Calculated properties

compound, symmetry, system, theory, remark, calculated band gap [eV], experiment
iron monoaluminide (FeAl), Imma, "biaxial ε∥ = +1%, (001) plane", HSE06 hybrid DFT, doubtful: it relaxed to a cell whose proportions differ from the given one's by over 8%, 0.00, "unstrained FeAl (Pm-3m): band gap 0 eV (metallic, no gap)"
L12 Rh3Zr, -, "biaxial ε∥ = +1.2%, (111) plane", HSE06 hybrid DFT, -, 0.00, -
ordered In0.25Ga0.5Al0.25As, P-42m, -, HSE06 hybrid DFT, -, 1.35, -
MoP, P-6m2, -, GW (G0W0 from PBE), -, 0.00, "band gap 0 eV (a metal, no gap)"